Computed values

According to PET-OMat-S (machine-learned potential), ordered TiIrSi0.5Ge0.5 [P21/m] (external pressure of 8 GPa) has a volume of 14.5 Å^3/atom.
According to DFT (PBEsol), NbRu6Si5 [Cmmm] has a density of states within about 0.4 eV of the Fermi energy of 0.564 states/eV per atom, a G_Hill of 98.99 GPa, a Young's modulus (Voigt–Reuss–Hill average) of 264.4 GPa, a ν_VRH of 0.336, a polycrystalline longitudinal sound velocity of 6.665 km s⁻¹ and a speed of sound (shear waves, polycrystal) of 3.316 km s⁻¹.
At the DFT (PBEsol) level, MgTiF6 [P-31c] shows a volume of 12.5 Å^3/atom.
At the DFT (PBEsol) level, Be2CuGaTe4 [I-42m] shows a mh* (harmonic average over directions) of 0.232 m0, a G_Hill of 32.34 GPa, a Young's modulus (Voigt–Reuss–Hill average) of 81.92 GPa, a single-crystal elastic constant C11 of 87.89 GPa and a single-crystal elastic constant C12 of 43.50 GPa.
According to DFT (PBEsol), Sc3In2N5 [Immm] (-1.5% biaxial strain in the (100) plane) has a theoretical minimum direct band gap of 1.138 eV.
According to DFT (PBEsol), Mg2GdAu [I4/mmm] has a magnetic moment of 0.00 μ_B/atom.
At the SCAN+rVV10 level, LaIn2 [P6/mmm] shows a ΔHf of -0.73 eV per atom.
At the DFT (PBEsol) level, Fe2Co3Ga [P-3m1] ((0001) biaxial strain, ε = +2%) shows a theoretical E_gap of 0.00 eV.
According to HISS, MnCo2Ge [Fm-3m] has a theoretical E_gap of 0.00 eV. As measured, MnCo2Ge (Fm-3m) has a band gap of 0 eV (L21 Heusler, metallic, no gap).
According to M06-2X, ordered Hf2Zr0.5Ti0.5N2O3 [Cm] (external pressure of 2 GPa) has a lowest photon energy hν with α ≥ 10 μm⁻¹ of 6.778 eV, an optical reflectance for 589 nm light of 11.47 %, a refractive index at a wavelength of 589 nm of 2.025, an extinction coefficient at 589 nm of 0.000, a refractive index at a wavelength of 193 nm of 2.499 and an extinction coefficient at 193 nm of 0.000.
According to DFT (r2SCAN), Cd2Sn2HgTe5 [P-1] (P-1-ordered, unlike-pair fraction 44%) has a volume of 29.6 Å^3/atom.
According to DFT (r2SCAN), ordered SnS0.2Te0.8 [Imm2] ((100) biaxial strain, ε = +3%) has an a of 4.330 angstrom, a b-axis lattice constant of 32.25 angstrom, a c lattice constant of 4.735 angstrom, a calculated density of 5.705 g/cc, an average nearest-neighbour interatomic distance of 2.943 angstrom and a minimum first-shell distance around Sn of 2.714 angstrom.
At the DFT (r2SCAN) level, MgAg2SnSe4 [I-42m] shows a conduction-band effective mass of 0.10 m0.
According to HISS, Sc5MnPd4 [P4/mmm] has a density of states within about 0.2 eV of the Fermi energy of 0.485 states/eV per atom, a spin polarization ratio near the Fermi energy of 4.31 % and a maximum atom-resolved spin moment of 4.455 μB.
According to DFT (r2SCAN), TiNi6Ge [P4/mmm] has an a of 3.560 angstrom, a c lattice constant of 7.069 angstrom, a calculated density of 8.760 g/cc and an average nearest-neighbour interatomic distance of 2.501 angstrom.
At the optB86b-vdW level, LiZrCoSi [P-43m] (remark: doubtful: it includes the strain energy of another functional's geometry) shows a ΔHf of -0.42 eV per atom.
At the DFT (r2SCAN) level, TaFeIrNi [Pmmm] (remark: without LO-TO splitting) shows a highest optical phonon frequency at Γ of 252 cm-1.
At the DFT (LDA) level, PtPdAuGa [P4mm] shows a density of states within about 0.2 eV of the Fermi energy of 0.291 states/eV per atom and a mean Fermi speed of 8.377 10⁵ m/s.
According to DFT (PBEsol), HfZr2Pt4Ge4 [Immm] has a density of states within about 0.4 eV of the Fermi energy of 0.356 states/eV per atom, a G_Hill of 71.00 GPa, a Young's modulus (Voigt–Reuss–Hill average) of 188.8 GPa, a ν_VRH of 0.330, a polycrystalline longitudinal sound velocity of 4.672 km s⁻¹ and a speed of sound (shear waves, polycrystal) of 2.354 km s⁻¹.
At the TM level, CsBe4As2P [C2/m] shows a theoretical E_gap of 0.00 eV.
According to bond-order (force field), SC16 GaAs [Pa-3] (+2% uniaxial strain parallel to [110]) has a total energy per atom referenced to zero strain of -46.62 meV/atom and a σ (uniaxial, tension positive) of 3.340 GPa.
According to hybrid DFT (HSE06), PbZrO3 [R-3c] (constrained to the CaZrO3 lattice) has a theoretical minimum direct band gap of 3.804 eV.
At the DFT (r2SCAN) level, Al5N2As2Sb [R3m] shows a volume of 18.4 Å^3/atom.
At the rMS-RPBEl level, Ti6RuBi [Pm-3] (at 6 GPa) shows a volume of 16.4 Å^3/atom.